- Hf2ZrS4Se2 (P3m1), Te substituting for Se (next to 3 Hf), 1 in 8: HSE06+D3(BJ) substitution energy 0.96 eV
- monoclinic MnNa₂SiO₄ (Pc, no. 7), neutral vacancy on the O sublattice (site 2 of 4), supercell of 32 atoms: HSE computed widest gap near the Fermi level 3.348 eV, computed gap between filled and empty levels 3.348 eV, net spin moment of the cell 20 μB, largest spin moment on one atom 4.239 μB
- breathing pyrochlore Cr₄InCuS₈, As dopant on a S site (next to 3 Cr and 1 In), substituted fraction x = 1/16: HSE (remark: doubtful: it includes the strain energy of another functional's geometry) substitution energy 2.34 eV
- tetragonal Hg₂Mg₃Se₅ (I4̄m2, no. 119): GGA-PBEsol mean electron effective mass 0.09 m_e
- Sr2NiO3Cl, (100) film, about 8 Å thick, with Mn for the outermost Ni: HSE largest spin moment on one atom 2.992 μB
- monoclinic TiS₃ (P2₁/m, no. 11): HSE06+D3(BJ) computed widest gap near the Fermi level 1.100 eV, computed gap between filled and empty levels 1.100 eV; vs experimental value: band gap 0.9 eV (77 K, photocurrent spectroscopy)
- MnRh2Ga (Fm-3m), (110) surface, 6.3 Å film: DFT-LDA (remark: doubtful: it includes the strain energy of another functional's geometry) surface energy 2.41 J/m2
- tetragonal Sc₂AsSe (P4/mmm, no. 123), neutral vacancy on the As sublattice, supercell of 32 atoms: r²SCAN mean outward shift of the defect site's first shell of neighbours 0.093 Å, largest shift of a host atom 0.106 Å
- tetragonal Co₅Hf₄Y(101) slab (P4/mmm, no. 123), film 9.2 angstroms in thickness: HSE12s net magnetic moment 0.44 μB/atom
- Pt5Ni4 (C2/m), (001) surface, 15.1 Å film: PBEsol+DMFT largest lasting moment of a d shell in the paramagnet 0.593 μB, largest instantaneous moment of a d shell 1.070 μB, mass enhancement of the quasiparticles 1.743
- monoclinic Pd₇Ti₃(100) slab (C2/m, no. 12), film 20.6 angstroms in thickness: GGA-PBEsol work function 3.65 eV
- tetragonal MgCs₂I₄ (I4/mmm, no. 139): HSE formation energy -1.55 eV/atom